[HSE06] CuSe₃Br in Pmna, No. 53: second-order elastic constant C33 = 42.8 GPa, second-order elastic constant C44 = 12.0 GPa, second-order elastic constant C66 = 5.1 GPa
[BEEF-vdW] RbFeMo2O8 in P-3m1: E_f = -1.94 eV/atom
[r2SCAN+rVV10] calomel (HgCl): E_coh = 1.77 eV/atom; vs measured: cohesive energy = 631.21 kJ/mol for Hg2Cl2 (enthalpy of atomisation at 298.15 K)
[LC-ωPBE] KPb2Cl5 in P21/c, on the r2SCAN+rVV10 structure (remark: it relaxed far from the starting structure): calculated band gap = 9.45 eV; vs measured: band gap = 4.79 eV (monoclinic)
[vdW-DF2] RuB2-type OsB₂: B_0 = 267 GPa; vs measured: bulk modulus = 365 GPa
[PBE+D3] NdAlO3 in R-3c: E_f = -3.33 eV/atom; vs measured: formation enthalpy = -1794.1 kJ/mol (perovskite, 298 K)
[r2SCAN0] ScCl3 in R-3: calculated smallest direct band-gap energy E_g,dir = 6.54 eV
[r2SCAN0] cubic CsSnCl₃ in Pm3̄m, No. 221: atomic volume = 34.5 Å³/atom; vs measured: volume = 33.35 Å³/atom (diffraction)
[HSEsol] diamond cubic Si: high-frequency dielectric constant = 11.3; vs measured: electronic permittivity = 12 (rounded value)
[r2SCAN] zirconium silicide ZrSi₂ in Cmcm, No. 63: E_f = -0.66 eV/atom; vs measured: formation enthalpy = -162 kJ/mol
[vdW-DF-cx] pyrite-type MnTe2 in Pa-3: E_f = -0.14 eV/atom; vs measured: formation enthalpy = -30 kcal/mol (298 K)
[r2SCANh] barium strontium titanium oxide Ba₃Sr₂Ti₅O₁₅ in C2/m, No. 12: lattice parameter a = 16.742 angstrom, b-axis lattice constant = 5.585 angstrom, lattice parameter c = 6.841 angstrom, β angle = 105.80 °
[r2SCAN+rVV10] K2Si4O9 in P63/m: calculated band gap = 5.56 eV
[r2SCAN+D3] rhombohedral perovskite LaAlO₃: E_f = -3.68 eV/atom; vs measured: formation enthalpy = -1801.6 kJ/mol, or -3.7345 eV/atom (perovskite, 298 K)
[vdW-DF2] D03 Fe3Ga in Fm-3m: net magnetic moment μ = 1.59 μB/atom
[optB86b-vdW] lithium copper titanium sulfide LiCu₃TiS₄ in P4̄3m, No. 215: atomic volume = 18.1 Å³/atom
[r2SCAN0] orthorhombic EuF₃: net magnetic moment μ = 1.50 μB/atom
[LAK] CsCl-type LaAg in Pm-3m: second-order elastic constant C33 = 66.0 GPa, second-order elastic constant C44 = 18.9 GPa, second-order elastic constant C66 = 18.9 GPa; vs measured: C44 = 20.9 GPa (270 K, elastic constant measurement)
[r2SCANh] K₂B₄O₇ in P1̄, No. 2: calculated band gap = 6.38 eV
[HSEsol] face-centered cubic Rh: second-order elastic constant C33 = 515 GPa, second-order elastic constant C44 = 225 GPa, second-order elastic constant C66 = 225 GPa; vs measured: C44 = 184 GPa (single crystal)
[G0W0@r2SCAN] HgIn₂S₄ thiospinel, with r2SCAN cell and atomic positions: calculated smallest direct band-gap energy E_g,dir = 1.74 eV; vs measured: smallest direct gap = 1.75 eV (optical reflection)
[vdW-DF2] CsLu7S11 in Cmce: atomic volume = 26.9 Å³/atom; vs measured: volume = 25.13 Å³/atom (293 K, diffraction)
[HSE06+D3] hexagonal YAlO₃: E_f = -3.46 eV/atom; vs measured: YAlO3 (perovskite, Pnma): formation enthalpy = -1813.4 kJ/mol (298 K)
[rev-vdW-DF2] tetragonal BiOI in P4/nmm, No. 129: atomic volume = 24.8 Å³/atom; vs measured: volume = 24.16 Å³/atom (diffraction)
[PBEsol] zircon-type HoVO₄: lattice parameter a = 7.077 angstrom, lattice parameter c = 6.210 angstrom; vs measured: a = 7.121, c = 6.293 Å (diffraction)
[mBJ] AgBiP₂Se₆ in R3̄, No. 148, lattice parameters and atomic positions from r2SCAN+rVV10: calculated smallest direct band-gap energy E_g,dir = 1.98 eV; vs measured: smallest direct gap = 1.67 eV (20 K, micro-thermoreflectance)
[HSEsol] osmium silicide Os₂Si₃ in Pbcn, No. 60: atomic volume = 13.7 Å³/atom; vs measured: volume = 13.74 Å³/atom (diffraction)
[revTPSS] lead chromium oxide PbCrO₄ in P2₁/c, No. 14: lattice parameter a = 6.775 angstrom, b-axis lattice constant = 7.451 angstrom, lattice parameter c = 8.757 angstrom, β angle = 126.74 °; vs measured: b = 7.406 Å (4.5 K, time-of-flight neutron powder diffraction, on the paper's own axes)
[PBE0] B2 TiCo in Pm3̄m, No. 221: local spin moment on Ti = 0.51 Bohr magnetons, local spin moment on Co = 1.79 Bohr magnetons
[revPBE] δ-TiH₂ in Fm3̄m, No. 225: lattice parameter a = 4.445 angstrom; vs measured: a = 4.454 Å (high-temperature form, above 37 C)
[RPBE] AlB2-type TbB₂: E_f = -0.51 eV/atom
[revPBE+D3] half-Heusler HfNiSn: G_iso = 85.6 GPa, E_iso = 213 GPa, ν_iso = 0.243, second-order elastic constant C11 = 264 GPa, second-order elastic constant C12 = 74.6 GPa, second-order elastic constant C13 = 74.6 GPa; vs measured: shear modulus = 65.9 GPa (half-Heusler, isotropic polycrystal, printed as c44, RUS), Young's modulus = 161.1 GPa (half-Heusler, polycrystal, hot-pressed, RUS), Poisson's ratio = 0.223 (half-Heusler, polycrystal, RUS)